First-principles data

HfNiPb5 (P4/mmm) / MACE-MPA-0 (machine-learned potential) / formation energy 0.25 eV/atom
Sn2HfZrO6 (Fm-3m) / MACE-MPA-0 (machine-learned potential) (remark: without LO-TO splitting) / highest zone-center phonon frequency 817 cm-1
PtSe4Sn (P2/m) / PBE+D3(BJ) / volume 22.5 Å³/atom
Fe6MnPt (P4/mmm), uniaxially strained by +1% along [110] / GGA-PBEsol / lattice constant a 4.051 Å / lattice constant c 5.726 Å / density 10.34 g/cm³ / mean distance to the nearest neighbour 2.460 Å / shortest distance from Mn to its first shell of neighbours 2.524 Å / longest distance from Mn to its first shell of neighbours 2.524 Å
body-centered cubic vanadium / WC / density of states within about 0.2 eV of the Fermi level 1.725 states/eV per atom / mean Fermi velocity 4.056 10⁵ m/s
bismuth triiodide (P-3), (0001) biaxial strain, ε = +2.4% / HSE06@PBE / computed band gap 3.04 eV; vs experiment: unstrained BiI3 (rhombohedral R-3): optical gap = 1.67 eV (single crystal)
Al2LaO6Sc (Fm-3m) / GGA-PBEsol (remark: without LO-TO splitting) / highest zone-center phonon frequency 845 cm-1
GeS2Sc2Te2 (I-4m2) / r2SCAN meta-GGA / computed smallest direct gap 0.945 eV
C2Hf3Mo3N4 (P3m1), (11-20) biaxial strain, ε = +0.75% / DFT-LDA / strain normal to the (11-20) plane -0.531 %
SnTe4V (P2/m) / r²SCAN+rVV10 / density of states within about 0.2 eV of the Fermi level 0.624 states/eV per atom / spin polarisation near the Fermi level 25.28 % / largest spin moment on one atom 1.632 μB
Cu3Mg2O5 (Imm2) / SevenNet-0 (machine-learned potential) / bulk modulus 76 GPa
BaPbS6Ti2 (P4/mmm) / revTPSS / density of states within about 0.2 eV of the Fermi level 0.246 states/eV per atom
monoclinic GaInO3, (010) biaxial strain, ε = +1.5% / GGA-PBEsol (remark: doubtful) / hole mass (harmonic mean over directions) 5.491 m_e
N5V3Zr2 (R-3m) / GGA-PBE / formation energy -1.21 eV/atom
GeNi4Si3 (P2_1), 2 GPa / GGA-PBE / volume 12.5 Å³/atom
elpasolite Cs2F6InNa / GGA-PBE / bulk modulus 32 GPa
cobalt aluminide (Pm-3m), constrained to the RuAl lattice / GGA-PBE / bulk modulus 81 GPa; vs experiment: unstrained CoAl (CsCl type, Pm-3m): bulk modulus = 162 GPa
wurtzite cadmium sulphide / GGA-PBEsol / density 4.832 g/cm³ / mean distance to the nearest neighbour 2.525 Å / lattice constant a 4.130 Å / lattice constant c 6.721 Å / mean distance from the S site to its 4 nearest neighbours 2.526 Å; vs experiment: density = 4.82 g/cm³ (greenockite, hexagonal), a = 4.137, c = 6.716 Å (300 K)
HfSi4Ti3 (Pm) / PET-OMAD-S (machine-learned potential) / volume 15.1 Å³/atom
PbRuO3 (Pm-3m) / MACE-MPA-0 (machine-learned potential) (remark: without LO-TO splitting) / highest zone-center phonon frequency 494 cm-1
bismuth niobate (Cmmm) / GGA-PBEsol / hole mass (harmonic mean over directions) 0.355 m_e / shear modulus (Hill average) 61.13 GPa / Young's modulus (Hill average) 163.1 GPa
Re2Se3Te (P3m1) / PBE+D3(BJ) / volume 20.5 Å³/atom
MnCoB2 (Pmn21), -0.5% uniaxial strain along [100] / PET-OMat-S (machine-learned potential) / energy relative to the unstrained cell 0.202 meV/atom / uniaxial stress, positive in tension -1.593 GPa
B31 nickel monosilicide, (001) biaxial strain, ε = +0.8% / MACE-MPA-0 (machine-learned potential) / energy relative to the unstrained cell 1.191 meV/atom / mean in-plane stress, positive in tension 1.948 GPa
SrCd2As2 (P-3m1), +2.4% biaxial strain in the (0001) plane / GGA-PBEsol / energy relative to the unstrained cell 9.525 meV/atom / mean in-plane stress, positive in tension 2.565 GPa
Sn3Se5S, sheet, +1% biaxial strain in its plane / GGA-PBE / computed smallest direct gap 1.196 eV
Mn2S3Zn (C2/c) / PET-OMat-S (machine-learned potential) (remark: not the ground state) / formation energy -0.51 eV/atom
FeNiPdPt (Pmmm) / GGA-PBE / volume 13.6 Å³/atom
fluorite calcium fluoride / DFT-LDA (remark: without LO-TO splitting) / highest zone-center phonon frequency 340 cm-1; vs experiment: highest zone-centre phonon = 320 cm⁻¹ (fluorite, Raman spectroscopy)
Li2SnMoO6 (R3) / CHGNet 0.3.0 (machine-learned potential) / volume 11.8 Å³/atom
Ge7Si5 (Cm) / GFN1-xTB (tight binding) (remark: doubtful) / mean electron effective mass 0.34 m_e
NiTi2 (Fm-3m) / TPSS / volume 16.2 Å³/atom; vs experiment: NiTi2 (Fd-3m): volume = 15.11 Å³/atom (diffraction)